First-principles data

Crystal & Space group & experiment & Functional & Remark & Result \\
\hline
RbNaHfO3 & Cmcm & - & r2SCAN+rVV10 & - & mass density 5.68 g cm⁻³; E_hull (compound itself excluded from the hull) 36 meV per atom; cohesive energy per atom 5.65 eV/atom \\
GaGeTe2 & #160 & - & r2SCAN+rVV10 & - & heat of formation -0.21 eV/atom \\
NiP3 & Im-3 & - & a learned potential, Reuss's bound at 300 K, on a structure that the potential relaxed and DFT didn't & - & bulk modulus in the Reuss approximation at 300 K computed with a machine-learned force field 122.4 GPa \\
KBiF4 & #123 & - & r2SCAN & - & heat of formation -2.77 eV/atom \\
ZrTi2Os3 & #123 & - & r2SCAN & - & mass density 13.44 g cm⁻³; E_hull (compound itself excluded from the hull) 43 meV per atom; cohesive energy per atom 7.27 eV/atom; density of states at the Fermi level 0.18 per eV per atom \\
KCuMnSe2 & #119 & - & r2SCAN+rVV10 & - & heat of formation -0.94 eV/atom \\
SrCd2O3 & #160 & - & r2SCAN & - & mass density 5.93 g cm⁻³; E_hull (compound itself excluded from the hull) 95 meV per atom; cohesive energy per atom 3.82 eV/atom \\
Na2Be(CN2)2 & #224 & - & PBEsol & - & heat of formation -0.45 eV/atom \\
TiNbRu2 & #221 & - & PBEsol & - & heat of formation -0.46 eV/atom \\
As4OS4 & #15 & - & HSE06 & - & computed minimum direct band gap 2.39 eV \\
KPt4Ga4 & #97 & - & r2SCAN & - & solar absorptance of a flat surface 41 %; LSPR quality factor −ε′/ε″ (λ = 633 nm) 0.32; R at 633 nm 49 %; T_vis (daylight, 10 nm thick film) 45 % \\
Ba3HfS5 & #140 & - & HSE06 & - & computed band gap Eg 2.31 eV \\
BeAl2O4 & #155 & - & a fit to the RPA's screening (on r2SCAN's bands) & - & inverse screening length 1.31 Å⁻¹ \\
SiS2 & #140 & - & r2SCAN+D3 & - & computed band gap Eg 3.12 eV \\
BaPt2Al2 & #139 & - & PBEsol & - & computed band gap Eg 0.00 eV \\
LiSrAs & #194 & - & r2SCAN+rVV10 & - & static relative permittivity 19.6 \\
Na2Zn2AsP & #187 & - & r2SCAN & - & mean atomic volume 20.8 Å³/atom \\
LiPdSi & #63 & - & PBE & - & mass density 5.68 g cm⁻³; E_hull (compound itself excluded from the hull) -4 meV per atom; cohesive energy per atom 3.85 eV/atom; density of states at the Fermi level 0.29 per eV per atom \\
Li2LaI3 & #166 & - & r2SCAN & the magnetic order is undecided & net spin moment 0.03 μ_B/atom \\
V6IrSi & Pm-3 & - & r2SCAN & - & heat of formation -0.52 eV/atom \\
Cs3BAs2 & Immm & - & r2SCAN+rVV10 & - & min. optical phonon freq. (Γ point) 10 cm-1; highest phonon frequency at Γ with the non-analytical term correction 1028 cm-1 \\
Th3TlN & #221 & - & r2SCAN & - & computed band gap Eg 0.00 eV \\
calcite CaCO3 & R-3c & CaCO3 (calcite, R-3c): highest zone-centre phonon 1440 cm⁻¹ (powder, film, micro-Raman) & r2SCAN & - & frequency of the highest optical mode at q = 0 neglecting LO–TO splitting 1443 cm-1; position of the strongest Raman peak between 120 and 400 cm⁻¹ 285 cm-1; Raman scattering efficiency of the strongest peak in the 120–400 cm⁻¹ range 43.4 10⁻⁹ per cm and steradian; Raman efficiency summed over all non-longitudinal modes between 120 and 400 cm⁻¹ 54.0 10⁻⁹ per cm and steradian; area of the most intense Raman band in the 120–400 cm⁻¹ range as a percentage of the full-spectrum area 43 % \\
Sn3F8 & #14 & - & rev-vdW-DF2, at 0 K, by one route & - & spontaneous polarization Ps 0.0 μC/cm2 \\